Within HSE06, MgHgS2 (P-4m2) (+2% biaxial strain in the (001) plane) is found to have a calculated band gap of 2.08 eV.

MoP (I41md) (on the lattice of TaP) was studied in PET-OMAD-S (machine-learned potential) (remark: without LO-TO splitting), where its highest zone-center phonon equals 368 cm-1. In the lab, unstrained MoP (P-6m2) shows a highest zone-centre phonon of 409 cm⁻¹ (single crystal, Raman at room temperature).

Within WC, the Ag-Au-Sn compound AgAuSn2 (P-3m1) is found to have a calculated band gap of 0.00 eV.

ordered Sc0.5Al0.5N (P4/mmm) (uniaxially strained by +1.2% along [110]) was studied in WC, where its electron effective mass equals 0.22 m_e.